Crystal & Space group & Case & Theory & Result & expt. \\
\hline
AgSn5 & Fmmm & neutral vacancy on the Sn sublattice (10-fold site), 24-atom supercell & BEEF-vdW & density of states within about 0.4 eV of the Fermi level 0.485 states/eV per atom & - \\
MgS & I-43m & - & DFT (r2SCAN) & volume 28.3 Å³/atom & MgS (Fm-3m): volume = 17.61 Å³/atom (diffraction) \\